{"compound": "triiron boride", "space_group": "I-42m", "method": "HSE06", "net magnetic moment [μB/atom]": 1.93}
{"compound": "BiVCl6", "space_group": "R-3", "method": "TASK", "net magnetic moment [μB/atom]": 0.25}
{"compound": "ε-cobalt", "space_group": "P4132", "system": "-2.4% biaxial strain in the (001) plane", "method": "r2SCAN", "net magnetic moment [μB/atom]": 1.76, "experiment": "unstrained Co (P63/mmc): saturation moment per atom 1.72 μB (single crystal, Magnetization curves down to 2.4 K)"}
{"compound": "SrMnPb", "space_group": "P4/nmm", "system": "on the lattice of SrMnGe", "method": "HISS", "net magnetic moment [μB/atom]": 1.28}
{"compound": "CeCu2Pb2", "space_group": "I4/mmm", "method": "r2SCAN", "net magnetic moment [μB/atom]": 0.21}
{"compound": "Heusler MnIr2Ga", "method": "LDA", "net magnetic moment [μB/atom]": 1.01}
{"compound": "PbCoS2", "space_group": "P4/nmm", "system": "spins ferromagnetic", "method": "AM05", "remark": "doubtful", "net magnetic moment [μB/atom]": 0.00}
{"compound": "RaCr2Bi2", "space_group": "I4/mmm", "system": "+2% biaxial strain in the (110) plane", "method": "HSE06", "net magnetic moment [μB/atom]": 0.00}
{"compound": "Cu2CrSiSe4", "space_group": "Pmn21", "system": "+3.6% biaxial strain in the (100) plane, other dimensions held", "method": "vdW-DF2", "net magnetic moment [μB/atom]": 0.50}
{"compound": "UCu2Si2", "space_group": "P4/nmm", "method": "r2SCAN", "net magnetic moment [μB/atom]": 0.47, "experiment": "UCu2Si2 (I4/mmm): saturation moment per atom 0.31 μB (single crystal, 4.2 K, magnetisation)"}
{"compound": "W2VSnSe8", "space_group": "P3m1", "method": "LDA", "net magnetic moment [μB/atom]": 0.07}
{"compound": "MnRuGe", "space_group": "P63/mmc", "method": "r2SCAN", "net magnetic moment [μB/atom]": 1.20}